Simulation summary

ZnHgGe2O6 (space group R3) by DFT (PBEsol) -> hole mass (harmonic mean over directions) 1.547 m_e, shear modulus (Hill average) 96.63 GPa, Young's modulus (Hill average) 248.0 GPa, elastic constant C11 363.9 GPa, elastic constant C12 148.8 GPa
Ba2ZnH6 (space group P-3m1), +1.2% (0001) biaxial strain by r2SCAN+D4 -> energy relative to the unstrained cell 1.345 meV/atom, mean in-plane stress, positive in tension 1.346 GPa
Co2PtPdSi2 (space group P4mm), uniaxially strained by +2.25% along [110] by PET-OMat-S (machine-learned potential) -> energy relative to the unstrained cell 3.838 meV/atom, uniaxial stress, positive in tension 4.199 GPa
SrY3Zn2 (space group P4/mmm), with the lattice vectors of SrCa3Zn2 by HSE06 hybrid DFT -> calculated band gap 0.00 eV
YSc2InN4 (space group Pmm2), +2% biaxial (010) strain at constant perpendicular cell length by r2SCAN meta-GGA -> mean distance to the nearest neighbour 2.310 Å, shortest distance from Sc to its first shell of neighbours 2.286 Å, longest distance from Sc to its first shell of neighbours 2.333 Å
CsSrH2F (space group P4/mmm), +2% biaxial strain in the (001) plane by DFT (PBEsol) -> energy relative to the unstrained cell 2.196 meV/atom, mean in-plane stress, positive in tension 0.946 GPa
YAu2AgGa2 (space group P-3m1) by HSE06 hybrid DFT -> density of states within about 0.2 eV of the Fermi level 0.386 states/eV per atom
RuRh (space group Pmma) by r2SCAN+rVV10 -> density of states within about 0.2 eV of the Fermi level 1.088 states/eV per atom, mean Fermi velocity 4.229 10⁵ m/s
L21 Co2FeAl by DFT (PBEsol) -> density of states within about 0.2 eV of the Fermi level 0.280 states/eV per atom, mean Fermi velocity 6.004 10⁵ m/s, spin polarisation near the Fermi level 54.74 %, largest spin moment on one atom 2.729 μB [observed: CoFe0.5Al0.5 (Pm-3m): ordered moment 2.68 μB (film, 10 nm, for Fe, 300 K, XMCD sum rules)]
Hf3TiC4 (space group I4/mmm) by DFT (PBEsol) -> elastic constant C33 536.5 GPa, elastic constant C44 170.2 GPa, Poisson's ratio (Hill average) 0.201, longitudinal speed of sound in a polycrystal 6.667 km/s, transverse speed of sound in a polycrystal 4.077 km/s, elastic Debye temperature 590.4 K
BaSeCl (space group Immm) by r2SCAN meta-GGA -> electron effective mass 0.40 m_e
Na2Bi2O2SSe (space group P4mm), uniaxially strained by -1.5% along [001] by BLYP -> energy relative to the unstrained cell 1.124 meV/atom, uniaxial stress, positive in tension -1.032 GPa